{"compound": "TaMo₅", "space_group": "P2/m", "system": "+3% uniaxial strain along [010]", "method": "DFT (LDA)", "volume per atom [Å3/atom]": 15.5}
{"compound": "ordered Ba₀.₅Sr₀.₅ZrO₃", "space_group": "Amm2", "system": "-1.2% uniaxial strain along [001]", "method": "DFT (r2SCAN)", "remark": "doubtful", "volume per atom [Å3/atom]": 14.5}
{"compound": "PtNiGeSi", "space_group": "Pm", "system": "+2.4% biaxial strain in the (001) plane", "method": "PET-MAD-S 1.6 (machine-learned potential)", "volume per atom [Å3/atom]": 14.5}
{"compound": "CuAl₃", "space_group": "R-3m", "system": "+1.5% biaxial strain in the (11-20) plane", "method": "EAM (force field)", "volume per atom [Å3/atom]": 14.6}
{"compound": "ordered GaTe₀.₂₅Se₀.₂₅S₀.₅", "space_group": "P3m1", "method": "PET-OMat-S+D3(BJ) (machine-learned potential)", "volume per atom [Å3/atom]": 24.3}
{"compound": "Sn₃Pb₅Si₄", "space_group": "P3m1", "method": "DFT-PBEsol", "volume per atom [Å3/atom]": 29.0}
{"compound": "Sn₃TeSSe₄", "space_group": "Cm", "method": "PET-OMat-S (machine-learned potential)", "remark": "doubtful: it relaxed to a cell whose proportions differ from the given one's by over 8%", "volume per atom [Å3/atom]": 29.8}
{"compound": "ordered Sc₀.₅Al₀.₅N", "space_group": "P-3m1", "method": "PET-OMat-S (machine-learned potential)", "volume per atom [Å3/atom]": 10.0}
{"compound": "cubic perovskite lead titanium oxide", "method": "DFT-PBEsol", "volume per atom [Å3/atom]": 12.2, "experiment": "PbTiO3 (P4mm): volume 12.68 Å³/atom (298 K, diffraction)"}
{"compound": "Ti₆AlSiC₄", "space_group": "P-6m2", "system": "+1% biaxial strain in the (0001) plane", "method": "PET-OMAD-S (machine-learned potential)", "volume per atom [Å3/atom]": 12.3}
{"compound": "ordered Al₀.₂₅Ga₀.₇₅Sb", "space_group": "P-43m", "system": "-2.4% biaxial strain in the (110) plane", "method": "DFT-PBE", "volume per atom [Å3/atom]": 29.1}
{"compound": "tin monocarbide", "space_group": "P6₃mc", "method": "DFT-PBEsol", "volume per atom [Å3/atom]": 15.9}
{"compound": "Hf₃ZrTi₂N₆", "space_group": "P-1", "system": "-1.6% biaxial strain in the (001) plane", "method": "DFT-PBEsol", "remark": "doubtful: it relaxed to a cell whose proportions differ from the given one's by over 8%", "volume per atom [Å3/atom]": 10.6}
{"compound": "Sr₆N₂BiAs", "space_group": "Fm-3m", "method": "PET-OMAD-S (machine-learned potential)", "volume per atom [Å3/atom]": 26.6}
{"compound": "Cs4HfSnCl12", "space_group": "R-3m", "system": "-1.5% biaxial strain in the (10-10) plane", "method": "DFT (LDA)", "volume per atom [Å3/atom]": 27.0}
{"compound": "Ti3Cr3S", "space_group": "Cm", "system": "+2.4% biaxial strain in the (010) plane", "method": "DFT (LDA)", "volume per atom [Å3/atom]": 13.5}
{"compound": "ZnC2Se2", "space_group": "Pc", "system": "at 6 GPa", "method": "LDA+U", "volume per atom [Å3/atom]": 13.3}
{"compound": "FeNiGe", "space_group": "P6₃/mmc", "system": "+2.4% biaxial strain in the (11-20) plane", "method": "MACE-MPA-0 (machine-learned potential)", "volume per atom [Å3/atom]": 12.6}
{"compound": "ordered Mg₀.₂₅Cd₀.₅Zn₀.₂₅S", "space_group": "Pm", "method": "DFT (LDA)", "volume per atom [Å3/atom]": 22.0}
{"compound": "ZrSi₃O₈", "space_group": "C2", "method": "SevenNet-0 (machine-learned potential)", "volume per atom [Å3/atom]": 18.9}
{"compound": "diindium pentatelluride", "space_group": "I4/m", "method": "DFT-PBE", "volume per atom [Å3/atom]": 36.5, "experiment": "In2Te5 (C2/c): volume 35.19 Å³/atom (diffraction)"}
{"compound": "Ba4Ti3O10", "space_group": "Cmce", "system": "-2.4% uniaxial strain along [010]", "method": "rigid-ion Morse (force field)", "volume per atom [Å3/atom]": 13.7}
{"compound": "HgZnGaAs₂", "space_group": "P2/m", "method": "PET-OMAD-S (machine-learned potential)", "volume per atom [Å3/atom]": 20.7}
{"compound": "PtHg₂", "space_group": "P4/mmm", "system": "-3% uniaxial strain along [110]", "method": "DFT (r2SCAN)", "volume per atom [Å3/atom]": 22.5, "experiment": "unstrained PtHg2 (P4/mmm): volume 21.33 Å³/atom (diffraction)"}